Computed values

Formula  Space group  System  Functional  Remark  Result  lab value
CaSrBa2F8  I4/mmm, #139  -  SCAN  -  formation energy -4.19 eV per atom  -
VKB2O6  Cmc2_1, #36  -  DFT-r2SCAN  -  computed band gap 2.69 eV  -
rhombohedral Sn2K2O3  R-3m, #166  -  r2SCAN+rVV10  -  G 26 GPa; E-modulus 63 GPa  -
NaTh2(AsO4)3  Cc  neutral O vacancy, O-rich  DFT-r2SCAN  -  formation energy E_f 2.23 eV  -
Cu3AsS4  P-43m, #215  -  DFT-HSE06  -  computed band gap 0.13 eV  Cu3AsS4 (Pmn21): band gap = 1.24 eV
AuCa3  Pnma, #62  (101) slab  DFT-r2SCAN  -  E_surf 0.61 J m-2  -
KSn2I4Br  Cmcm  neutral Sn vacancy, Sn-rich  DFT-r2SCAN  -  formation energy E_f 1.58 eV  -
Co6Mg2Y2Ca2KSi6  I4/mmm, #139  -  r2SCAN+rVV10  -  ρ_calc 4.05 g/cc; signed distance to the hull of all other phases (positive above) 47 meV per atom; crystal binding energy relative to isolated atoms 4.55 eV per atom; density of states at the Fermi energy 0.47 per eV per atom  -
MoTa2C3  P6_3/mmc, #194  -  DFT-r2SCAN  -  ρ_calc 12.64 g/cc; signed distance to the hull of all other phases (positive above) 68 meV per atom; crystal binding energy relative to isolated atoms 7.84 eV per atom; density of states at the Fermi energy 0.27 per eV per atom  -
Co4Sc5Li2Na  P4/mmm, #123  -  DFT-r2SCAN  the magnetic order is undecided  highest magnetic moment on any atom 1.24 μB; μ_0M_s 0.07 T; magnitude of the spin polarisation P at the Fermi energy 16 %; energy advantage of parallel spin alignment over the best alternative arrangement 0.0 meV per magnetic atom  -
ZrHf3O8  P1, #1  (11-1) slab  DFT-r2SCAN  -  E_surf 1.44 J m-2  -
Ti3WO14P2  P1, #1  -  DFT-r2SCAN  -  computed band gap 2.42 eV  -